First-principles data

Formula & Space group & System & measured & Functional & Remark & Result \\
\hline
B2 FeTi & - & - & volume = 13.18 Å³/atom (diffraction) & PBEsol & - & atomic volume 12.4 A^3/atom \\
Sr2FeO3F & P4/nmm & +1% biaxial strain in the (001) plane & - & HSE06 & - & net magnetic moment μ 0.71 μB per atom \\
CuAu-I ordered GaInAs$_{2}$ & #115 & biaxial ε$_{∥}$ = +0.8%, (001) plane & - & PBEsol & - & E$_{strain}$ 0.860 meV per atom; average in-plane stress (σ$_{xx}$ + σ$_{yy}$)/2 (tensile > 0) 0.696 GPa \\
magnesium zinc oxide (MgZnO$_{2}$) & #156 & biaxial ε$_{∥}$ = +1.2%, (0001) plane & - & PBE & - & E$_{strain}$ 2.159 meV per atom; average in-plane stress (σ$_{xx}$ + σ$_{yy}$)/2 (tensile > 0) 2.306 GPa \\
Ni4SiGe3 & Pm & - & - & r2SCAN & - & electronic density of states near the Fermi level (within about 0.2 eV) 0.278 states/eV per atom \\
TiSi$_{2}$C$_{3}$ & #119 & biaxial ε$_{∥}$ = +1%, (001) plane & - & r2SCAN & - & atomic volume 11.4 A^3/atom \\
Cr4S3Se3 & R3 & +1.6% uniaxial strain along [0001], other dimensions held & - & PBE & - & net magnetic moment μ 0.00 μB per atom \\
Ga$_{2}$TeSe & #156 & +1.6% biaxial strain parallel to (0001), zero out-of-plane strain & - & MACE-MPA-0+D3(BJ) (machine-learned potential) & - & lowest optical phonon frequency at Γ (imaginary shown as negative) 23.21 cm-1 \\
barium selenide (BaSe$_{3}$) & #113 & biaxial ε$_{∥}$ = +0.75%, (001) plane & - & r2SCAN & - & lowest optical phonon frequency at Γ (imaginary shown as negative) 56.25 cm-1 \\
In-Bi compound In$_{3}$Bi & #225 & - & - & r2SCAN & doubtful & average band velocity magnitude at E$_{F}$ 9.714 10⁵ m/s \\
lanthanum niobium oxide (LaNbO$_{4}$) & #88 & shear strain of +1.5% between the [110] and [001] directions & - & PBE & - & E$_{strain}$ 0.344 meV per atom; shear stress 0.507 GPa \\
Hg3SSeTe & P3m1 & - & - & PET-OMat-S+D3(BJ) (machine-learned potential) & - & bulk modulus B$_{0}$ 45 GPa \\
WZrTiS6 & - & sheet & - & HSE03 & doubtful: this k-mesh is coarse for a metal & E$_{vac}$ − E$_{F}$ 5.59 eV \\
FeCoNi & I4mm & - & - & r2SCAN & - & formation energy per atom -0.04 eV/atom \\
KCoNb2O7 & Pmc21 & - & - & PBE+U & - & length of lattice vector a 10.92 Å; b lattice parameter 5.190 Å; c-axis length 5.271 Å \\
PbS$_{2}$O$_{5}$ & #14 & biaxial ε$_{∥}$ = +1%, (001) plane & - & HSE06@PBE & - & calculated band-gap energy 4.99 eV \\
scandium arsenide (ScAs) & #216 & - & - & PBEsol & - & static dielectric constant ε$_{0}$ 13.0 \\
Mn-Cu compound MnCu$_{3}$ & #65 & +0.75% uniaxial strain parallel to [010] & - & PBEsol & not the ground state & net magnetic moment μ 0.89 μB per atom \\
manganese cadmium oxide (Mn$_{4}$CdO$_{8}$) & #12 & - & - & revPBE & - & atomic volume 12.7 A^3/atom \\
WAlCN & #156 & - & - & PET-OMAD-S (machine-learned potential) & - & atomic volume 11.7 A^3/atom \\
bismuth bromide (BiBr$_{3}$) & #182 & -4.5% biaxial strain parallel to (0001), zero out-of-plane strain & - & r²SCAN+D3(BJ) & - & avg. NN distance r$_{NN}$ 2.820 Å; shortest Bi–neighbor distance in the first coordination shell 2.820 Å; distance from bismuth to the furthest atom in its first coordination sphere 2.820 Å \\
Al$_{4}$PAs$_{3}$ & #25 & lattice parameters set to Ga$_{4}$PAs$_{3}$ values & - & r2SCAN & - & bulk modulus B$_{0}$ 82 GPa \\
SnCdTe2 & R3m & +4.5% shear strain between [1-100] and [11-20] & - & PET-OMat-S+D3(BJ) (machine-learned potential) & - & E$_{strain}$ 2.050 meV per atom; shear stress 0.421 GPa \\
magnesium lanthanum lutetium selenide (MgLaLuSe$_{4}$) & #107 & - & - & vdW-DF-C09 & - & average electron effective mass 0.59 m_0 \\
gallium sulfide (GaS) & - & two-dimensional crystal, strained +3.6% along both in-plane axes & - & PBE0 & - & calculated band-gap energy 2.97 eV \\
titanium vanadium oxide (TiVO$_{4}$) & #119 & P = 12 GPa & - & PBEsol & - & net magnetic moment μ 0.14 μB per atom \\
PbSn & F-43m & - & - & PBEsol & without LO-TO splitting & ω$_{max}$(Γ) 145 cm-1 \\
hafnium tungsten oxide (HfWO$_{4}$) & #4 & - & - & PBE & - & atomic volume 11.1 A^3/atom \\
ruthenium platinum sulfide (RuPtS$_{4}$) & #65 & P = 3 GPa & - & PBEsol & - & length of lattice vector a 7.440 Å; b lattice parameter 7.485 Å; c-axis length 3.695 Å; calculated density 6.849 g/cm^3; avg. NN distance r$_{NN}$ 2.300 Å; shortest Ru–neighbor distance in the first coordination shell 2.281 Å \\
B20 RuSi & - & - & - & LDA & without LO-TO splitting & ω$_{max}$(Γ) 453 cm-1 \\
zinc-blende GaN & #216 & +2.25% uniaxial strain parallel to [111] & unstrained GaN (P63mc): volume = 11.52 Å³/atom (diffraction) & PBE & - & atomic volume 12.0 A^3/atom \\
SnTiS$_{3}$Se & #156 & - & - & PBE+D3(BJ) & - & atomic volume 21.3 A^3/atom \\